Simulation summary

## NaSe₄TaTl₂ (space group I4̄2m)
hybrid DFT (HSE06) results
calculated smallest direct gap: 2.502 eV
hole mass (harmonic mean over directions): 0.453 m_e

## AgScSe₂ (space group P3m1)
evGW@r2SCAN results
calculated smallest direct gap: 3.075 eV

## HfLu₂MgO₆ (space group R3)
DD-r2SCANH results
calculated smallest direct gap: 7.382 eV
median energy of the optical transitions: 12.33 eV

## In5P2As3 (space group I-4m2), -0.8% biaxial strain in the (110) plane
revPBE0 results
remark: doubtful: the k-mesh, or the interpolation on it, may be too coarse
calculated smallest direct gap: 1.277 eV
experimental value: In5P2As3 (alloy, F-43m): band gap 0.79 eV (film, 77 K, photoluminescence)